Simulation summary

GLLB-SC run on molybdenum(IV) telluride, free-standing 2D crystal, two monolayers in the same orientation, tellurium above molybdenum finished: theoretical bandgap = 1.5 eV
PBE0 run on tetragonal rutile stannic oxide finished: theoretical bandgap = 3.1 eV; vs measured: band gap 3.8 eV (rutile, powder, UV-vis-NIR diffuse reflectance)
HSE06@PBE run on rhombohedral gallium(III) arsenide (R-3m, no. 166) finished: theoretical bandgap = 0.7 eV; vs measured: GaAs (phase not stated): band gap 1.43 eV (low-temperature grown)
GGA-PBEsol run on monoclinic In2IBr (C2/m, no. 12), 2/2 superlattice finished: theoretical bandgap = 0.8 eV
rSCAN run on NbSSe, free-standing 2D crystal, bilayer, parallel stacking, Se above a hollow site finished: theoretical bandgap = 0.0 eV
PBE+D3 run on hexagonal In2AlGaO6 (P-6m2, no. 187), 1/1 superlattice finished: theoretical bandgap = 1.8 eV
HSE06@PBE run on triclinic InGaAl2As3Sb (P1, no. 1), 1/1 superlattice finished: theoretical bandgap = 1.3 eV
r²SCAN+rVV10 run on Cr2Se2Te, sheet, two layers, parallel, Te over a deeper Se finished: theoretical bandgap = 0.0 eV